Computed values

We ran MACE-MPA-0 (machine-learned potential) on the V(B)⁰ defect (site 2 of 4) in B4GaP4Sb (Imm2) (50-atom cell, from the pure elements) and found that its E_form is 0.41 eV.
When the P(Sb)⁰ defect in ordered InP0.75Sb0.25 (R3m) (32-atom cell) is calculated with HSE06 hybrid DFT, the computed electronic gap between occupied and empty levels is 0.175 eV.
We ran PBEsol+DMFT on the Ag(Ru)⁰ defect in AgCuO4Ru (Imma) (28-atom cell) and found that its long-time d-shell moment in the paramagnet (maximum over sites) is 1.384 Bohr magnetons and its largest instantaneous d-shell moment m_inst is 2.083 Bohr magnetons.
We ran MACE-MPA-0 (machine-learned potential) on a neutral Ag vacancy (next to 6 Ag and 6 Al) in Ag5Al7 (P2/m) (24-atom cell, Al-rich) and found that its E_form is 0.44 eV.
When the Hf(Sc) defect in B2Co3Sc (P6/mmm) (1 in 6) is calculated with DFT (PBEsol), the substitutional energy is -0.34 eV.
When the Nb(Ti) defect (3-fold site) in OTi (P-62m) (1 in 18) is calculated with GFN1-xTB (tight binding) (remark: doubtful: the average over energy may be far from the value at the Fermi level itself, and can even change the other way), the average DOS within approximately ±0.4 eV of the Fermi level is 1.628 states/eV per atom.
When the (010) surface of Au3GaSn (P21/m) (8.4 Å film) is calculated with r2SCAN meta-GGA, the γ_surf is 0.71 J/m².
When AgIn5Te8 (P-42m) is calculated with r2SCAN meta-GGA, the computed widest DOS gap near the Fermi level E_F is 0.705 eV and the computed electronic gap between occupied and empty levels is 0.705 eV. Experimentally, it has a band gap of 1.11 eV (optical).
When Cd26FeS27 (Fm-3m) is calculated with optPBE-vdW (remark: doubtful: the moment doesn't fit the electron count, so bands are partly filled on this k-mesh), the computed electronic gap between occupied and empty levels is 0.000 eV.
When the NiO4W (001) surface (P21/c) (10.0 Å film) is calculated with TASK, the conduction band minimum below the vacuum level is 4.61 eV.
When Cd substituting for In in InGa2N3 (Pmn21) (1 in 4) is calculated with BEEF-vdW (remark: doubtful: the moment doesn't fit the electron count, so bands are partly filled on this k-mesh), the net μ_spin per cell is 0.551 Bohr magnetons and the maximum local spin moment is 0.121 Bohr magnetons.
We ran r2SCAN+SOC on the La(Ba) defect in Ba2BiI (R-3m) (1 in 14) and found that its computed widest DOS gap near the Fermi level E_F is 0.695 eV and its computed electronic gap between occupied and empty levels is 0.000 eV.